crystal; symmetry; system; method; remark; formation enthalpy [eV atom⁻¹]; observed
Ba4FeNiO8; Pc; -; PBE; -; -2.0; -
B2NSb; P-4m2; -; WC; -; 0.6; -
AuZn3; R-3m; -; PBEsol; doubtful: it includes the strain energy of another functional's geometry; 0.0; AuZn3 (Pm-3n): formation enthalpy -93.8 kJ/mol (298 K)
LuAlO3 (lutetium orthoaluminate); C2/m; -; WC; -; -3.2; -
BiAlO3; I4/mcm; -; PBE; -; -2.0; -
TiZr2TaSi4; Pmm2; -; PET-OMat-S (machine-learned potential); -; -0.4; -
HfSiO4 (hafnium(IV) silicate); F-43m; -; SevenNet-0+D3(BJ) (machine-learned potential); -; -3.1; HfSiO4 (I41/amd): formation enthalpy -2050 kJ/mol (powder, 298 K, drop solution calorimetry)
GaAl2PAs2; P3m1; -; optB88-vdW; -; -0.5; -
Mg2CdZnO4; P3m1; P3m1 order with 30% unlike pairs; PBEsol; doubtful: it includes the strain energy of another functional's geometry; -1.9; -
NiCuIn; P3m1; -; revPBE; -; 0.0; -
As2TaNb3Ge4Sb2; I4mm; -; WC; -; -0.4; -
In2Ga3BN6; P3m1; -; PET-OMAD-S (machine-learned potential); -; -0.2; -
CdMn2ZnTe4; Cm; -; PBE; doubtful: it includes the strain energy of another functional's geometry; -0.3; -
Ti2Ta2Ru5Al; Amm2; -; r2SCAN; -; -0.7; -
Mg2Zn; P-62m; -; PBE; -; 0.0; -
OsBC; P63mc; -; LDA; -; 0.5; -
ScAlN2; R-3m; -; r2SCAN; doubtful: it includes the strain energy of another functional's geometry; -1.8; -
Ta5WC2N4; Cm; -; PET-OMat-S (machine-learned potential); -; -0.8; -
Mn4HgPb; P-6m2; -; LDA; "not the ground state; doubtful: it includes the strain energy of another functional's geometry"; 0.6; -
Ga5AlSb6; R3; -; r2SCAN; doubtful: it includes the strain energy of another functional's geometry; -0.2; -
Na2Sr2CS; P-6; -; PW91; doubtful: it includes the strain energy of another functional's geometry; -0.3; -
RbTlF4; P4/mbm; -; LDA; -; -2.3; -
AlSc6InN8; C2/m; -; LDA; -; -1.9; -
Sc3Al2N5; I4/mmm; -; LAK; doubtful: it includes the strain energy of another functional's geometry; -1.7; -
Ba2CrO3F; P4/nmm; -; PBE+U; -; -3.1; -
ZrV2N3; P-3m1; -; optB88-vdW; -; -1.4; -
KNaGeAs2; Ima2; -; PET-OMat-S (machine-learned potential); -; -0.3; -
Ba3HfTi2O9; Cmm2; -; MACE-MPA-0 (machine-learned potential); -; -3.3; -
Nb2Ru3; R-3m; -; revTPSS; doubtful: it includes the strain energy of another functional's geometry; 0.2; -
BiSbSeTe2; Imm2; -; PBE; -; 0.0; -
TiSn2S4Se2; -; two-dimensional (2D) nanosheet; PBE; -; -0.6; -
Ga3InN4; P3m1; -; r2SCAN+SOC; -; -0.5; -